When CsRb₃H₄Se₄ (space group P1, no. 1) is calculated with DD-RSH-CAM, the computed E_gap is 5.24 eV.

We ran HSE06 on Al2NP (space group Cm) (-3% uniaxial strain along [100], other dimensions held) and found that its computed E_gap is 0.97 eV.

When ordered In₀.₂Al₀.₈N (space group Imm2, no. 44) is calculated with r2SCAN+rVV10, the computed E_gap is 2.65 eV. Measurements on In0.2Al0.8N (alloy, P63mc) find a band gap of 4.44 eV (film, in the basal plane, 300 K, spectroscopic ellipsometry).

We ran LDA on GaP (gallium monophosphide) (space group P4₂/mnm, no. 136) and found that its computed E_gap is 1.02 eV. Experiment gives GaP (phase not stated) a band gap of 2.24 eV (indirect, approximate).